[hybrid DFT (HSE06)] tetragonal InVO4 (indium vanadate) (space group I41/amd, tetragonal): theoretical E_gap = 4.3 eV
[vdW-DF-cx+U] orthorhombic Zn2TiO4 (zinc orthotitanate) (space group Pbam, orthorhombic): theoretical E_gap = 2.9 eV [measured: Zn2TiO4 (cubic inverse spinel, Fd-3m): optical gap = 3.44 eV (direct Tauc plot, phase assigned within multiphase powder, diffuse reflectance Tauc plot)]
[DFT-PBEsol] trigonal InBNP (space group P3m1, trigonal): theoretical E_gap = 0.0 eV
[HISS] hexagonal V4LiCuC2 (space group P-6m2, hexagonal), at the lattice parameters of V4AuCuC2: theoretical E_gap = 0.0 eV
[hybrid DFT (HSE06)] cubic Hg3CdS4 (space group P-43m, cubic): theoretical E_gap = 0.8 eV
[B3PW91] stannite Ag2CdGeSe4: theoretical E_gap = 1.1 eV
[r2SCAN+D3(BJ)] Sc3Se2Te2 (space group C2/m): theoretical E_gap = 0.0 eV
[optB88-vdW] InTaO4 (space group Cmmm), +4.5% biaxial strain in the (001) plane: theoretical E_gap = 2.1 eV
[DFT-PBEsol] orthorhombic Pd2InGa (space group Cmmm, orthorhombic): theoretical E_gap = 0.0 eV
[DFT (r2SCAN)] rhombohedral EuOH (space group R-3m, rhombohedral): theoretical E_gap = 0.0 eV
[hybrid DFT (HSE06)] BaMgHg2Al2 (space group P-3m1), on the lattice of BaMgAu2Al2: theoretical E_gap = 0.0 eV
[evGW0@r2SCAN] monoclinic Cs2KRbAg2P2 (space group Pm, monoclinic): theoretical E_gap = 2.0 eV
[DFT-PBEsol] rhombohedral MgHg4Te5 (space group R3m, rhombohedral): theoretical E_gap = 0.0 eV
[DFT-PBEsol] tetragonal Co2HfSi2 (space group I4/mmm, tetragonal), +1.5% (100) biaxial strain, out-of-plane dimension fixed: theoretical E_gap = 0.0 eV
[DFT (r2SCAN)] cubic LiTaIrAl (space group F-43m, cubic), pressure: 8 GPa: theoretical E_gap = 0.6 eV
[hybrid DFT (HSE06)] LaIrH6 (space group R-3m): theoretical E_gap = 3.6 eV
[hybrid DFT (HSE06)] rhombohedral Sc2In2GaN5 (space group R3m, rhombohedral): theoretical E_gap = 2.9 eV
[r2SCAN+D3(BJ)-ATM] monoclinic Na2YSbTe4 (space group P2/m, monoclinic), at the lattice parameters of Na2LaSbTe4: theoretical E_gap = 1.1 eV
[GW (G0W0@PBE)] CClN (space group Pmmn): theoretical E_gap = 9.2 eV
[hybrid DFT (HSE06)] Sr2Ta2O7 (space group Cmcm): theoretical E_gap = 4.5 eV [measured: band gap = 4.6 eV]
[GFN1-xTB (tight binding)] rhombohedral Si3Ge7 (space group R3m, rhombohedral), under biaxial strain of +1% in the (0001) plane (remark: doubtful: the gap is so narrow that the bands may be crossed or inverted): theoretical E_gap = 0.1 eV
[DFT (LDA)] YZn2Ge2 (space group P-3m1): theoretical E_gap = 0.0 eV
[WC] trigonal HgZn2S2Te (space group P3m1, trigonal): theoretical E_gap = 0.0 eV
[hybrid DFT (HSE06)] tetragonal AlGaPN (space group I-4m2, tetragonal): theoretical E_gap = 0.0 eV